[LDA] HfNbSiGeO8 in I-4m2, N substituting for O (next to 1 Si), 12.5% N: lattice parameter a = 6.519 Å, cell parameter along the c axis = 6.061 Å, d_avg (doped site to nearest atom) = 1.686 Å, volume change per atom = -0.544 %
[PBE] (110)-oriented SZr surface in P4/nmm, 5.1 Å thin film: electronic DOS in a window of about ±0.2 eV centered on the Fermi energy = 0.574 states/eV per atom
[RPBE] (001)-oriented pseudobrookite MgO₅Ti₂ surface, 15.2 Å thin film: electron affinity (EA) = 3.95 eV
[B3LYP] MgO₄Zn₃ in P4̄m2: theoretical largest spacing between adjacent energy levels near the Fermi level = 3.347 eV, theoretical occupied-unoccupied gap = 3.347 eV [experimental value: Mg0.25Zn0.75O (alloy, wurtzite, P63mc): band gap 3.8 eV (film, 300 K, optical absorption)]
[WC] (112̄0)-oriented Pb₂SeSnTe₂ surface in P3̄m1, 8.9 Å thin film: E_vac − E_VBM = 4.51 eV
[PBE+D3(BJ)] 1T-S₂Ta in P3̄m1, two-dimensional (2D) nanosheet, 3-layer: work function φ = 5.08 eV [experimental value: S2Ta (P-3m1): work function 5.2 eV]
[PBEsol] Ge in Ia-3, (110) surface, 7.4 Å film, hydrogen-capped: theoretical band gap = 0.58 eV
[PBE+D3(BJ)] NbWS2Se2 in P3m1, Fe substituting for Nb, 1 in 4 (remark: doubtful): electronic DOS in a window of about ±0.4 eV centered on the Fermi energy = 0.167 states/eV per atom
[PET-OMat-S (machine-learned potential)] (112̄0)-oriented Al₂C₂TiW₃ surface in P3m1, 6.0 Å thin film: γ_surf = 2.50 J m⁻²
[r2SCAN] H₆PrY in P4/mmm: volume = 9.2 A^3/atom
[vdW-DF] matlockite-type BrFPb, two-dimensional (2D) nanosheet, 2-layer: E_vac − E_VBM = 7.37 eV
[PET-OMat-S (machine-learned potential)] TaSi3C4 in P3m1, neutral C vacancy (site 1 of 4), 32-atom cell, from the pure elements: formation energy E_f = 0.67 eV